Simulation summary

compound & space group & system & functional & computed bandgap [eV] & measured \\
\hline
AlAs(110) & - & 8.0 Å thick & HSE06 & 1.90 & bulk AlAs (F-43m): band gap = 2.16 eV \\
Al5GaP2As4 & Cm & - & HSE06@PBE & 2.10 & - \\
wurtzite-derived MgGeN2(010) & - & 6.6 Å thick & PBEsol & 2.04 & MgGeN2 (Pna21): band gap = 4.28 eV (film, optical transmittance) \\
TeO3 & R-3c & (11-20) surface, 5.1 Å film & PBE+D4 & 0.78 & bulk TeO3 (VF3-type rhombohedral (phase I, beta-TeO3), R-3c): band gap = 3.25 eV (powder) \\
alpha-quartz GeO2 & P3221 & - & HSE06 & 4.91 & band gap = 6.6 eV (hexagonal, quartz type) \\
CdHgZn2Se4 & Pm & - & HSE06 & 1.07 & - \\
2H ε-GaSe & - & sheet, 4-layer & PBE+D3 & 1.06 & GaSe (trilayer, P-6m2): band gap = 2.3 eV (few layers, film, 3 layers, scanning tunnelling spectroscopy) \\
rhombohedral Sb & R-3m & (0001) surface, 18.4 Å film & r²SCAN & 0.00 & bulk Sb (amorphous): band gap = 0.1 eV \\
LuGa3 & - & (111) film, approximately 10 Å thick, with Tl on the outermost Ga sites & PBE & 0.00 & - \\
GaAs & - & - & HSE06@PBE & 0.77 & band gap = 1.4 eV (300 K) \\
PbAlGeH & P3m1 & - & r²SCAN & 0.00 & - \\
BaGe3(10-11) & P63/mmc & 11.5 Å thick & PBEsol+D3(BJ) & 0.00 & bulk BaGe3 (P63/mmc): band gap = 0 eV (a metal, no gap) \\
Pt2Si3 & P63/mmc & (0001) surface, 6.0 Å film & rev-vdW-DF2 & 0.00 & - \\
HfIr3 & - & (111) film, approximately 9 Å thick, with Ta on the outermost Hf sites & PBEsol & 0.00 & - \\
TaWN2 & Pmc21 & - & PW91 & 0.00 & - \\
Cd6S5Te & P1 & - & HSE06@PBE & 1.20 & - \\